Ni2Ru3Y in P6/mmm, No. 191 was studied in PET-OMat-S (machine-learned potential), where its cell volume per atom equals 15.6 A^3/atom. Within MS-B86bl, CoNiC2 in Pm is found to have a cell volume per atom of 7.9 A^3/atom. Within r²SCAN, Ba3ScO in Pm-3m is found to have a cell volume per atom of 35.0 A^3/atom. When unstrained TlKCl4 (I41/a) is measured, the volume is 30.33 Å³/atom (diffraction). TlKCl4 in I41/a, No. 88 (+1.5% isotropic strain within the (100) plane) was studied in PBEsol, where its cell volume per atom equals 30.6 A^3/atom. When RuB2 (Pmmn) is measured, the volume is 8.97 Å³/atom (diffraction). Within SG4, orthorhombic RuB2 is found to have a cell volume per atom of 8.8 A^3/atom. TiAg3F7 in R3m, No. 160 was studied in revTPSS, where its cell volume per atom equals 13.3 A^3/atom. Within GFN1-xTB (tight binding), GeC in R3m, No. 160 is found to have a cell volume per atom of 12.4 A^3/atom. Au3FeF7 in Cmmm, No. 65 was studied in PET-OMat-S (machine-learned potential) (remark: doubtful: it relaxed to a cell whose proportions differ from the given one's by over 8%), where its cell volume per atom equals 18.8 A^3/atom.